With DFT-r2SCAN, we obtain for B11 TiCu (+1.5% [110] uniaxial strain, lateral dimensions fixed) an electronic density of states near the Fermi level (within about 0.2 eV) of 0.582 states/eV per atom, an avg. Fermi velocity vF of 3.871 10⁵ m/s, a strain energy per atom of 1.805 meV atom⁻¹ and a longitudinal stress in uniaxial tension (+) or compression (−) of 3.665 GPa.
With DFT-PBE, we obtain for LuNiGe in Pnma a maximum atom-resolved spin moment of 0.000 μB.
With DFT-PBEsol, we obtain for Nb3Ni3SnGeSi2 in Pm an electronic density of states near the Fermi level (within about 0.2 eV) of 0.604 states/eV per atom.
With PBE+D3(BJ), we obtain for Sn2Ge2SSe7 in Cm (+3% [001] uniaxial strain, lateral dimensions fixed) a theoretical VBM–CBM gap of 0.0 eV.
Calculations on wurtzite aluminium antimonide in P63mc (+1.6% (0001) biaxial strain) with HSE06@PBE yield a theoretical Eg^dir of 1.308 eV. Experiment gives unstrained AlSb (zincblende, F-43m) a smallest direct gap of 2.3 eV (0 K, at zone centre).
Calculations on Ag2PbO2 (silver plumbite) in C2/c (-4.5% (001) biaxial strain) with DFT-r2SCAN yield a lattice parameter a of 8.285 Å, a lattice parameter b of 8.500 Å, a unit cell dimension c of 6.053 Å, a ρ of 8.928 g/cm³, a mean nearest-neighbour (NN) spacing of 2.126 Å and a shortest center-to-vertex distance in the Ag coordination polyhedron of 2.097 Å. In the lab, Ag2PbO2 (C2/c) shows b = 8.704 Å (crystal structure refinement, on the paper's own axes).
Calculations on α-cristobalite silicon(IV) oxide with rigid-ion Morse (force field) yield an energy relative to the P63/mmc phase of -14.67 meV atom⁻¹.
With DFT-PBEsol, we obtain for a sheet of WRe2S3Se3 (in-plane εxx = εyy = +1%) (remark: doubtful) an E_vac − E_CBM of 4.2 eV.
With DFT-PBE, we obtain for Ge2Si3 in R3m (-2.4% (0001) biaxial strain) a perpendicular strain ε⊥ along the (0001) normal of 0.943 %.
Calculations on tetragonal tungstia in P4/nmm (+4.5% shear deformation between [001] and [110]) with DFT-PBE (remark: doubtful) yield a shortest center-to-vertex distance in the W coordination polyhedron of 1.768 Å.
With DFT-PBE, we obtain for CaIrO3-type magnesium metagermanate (remark: doubtful: it includes the strain energy of another functional's geometry) an energy relative to the C2/c phase of 89.56 meV atom⁻¹.
With DFT (LDA), we obtain for Ti4VCrC4 in C2/m (remark: without LO-TO splitting) a highest Γ-point phonon frequency of 752 cm^-1.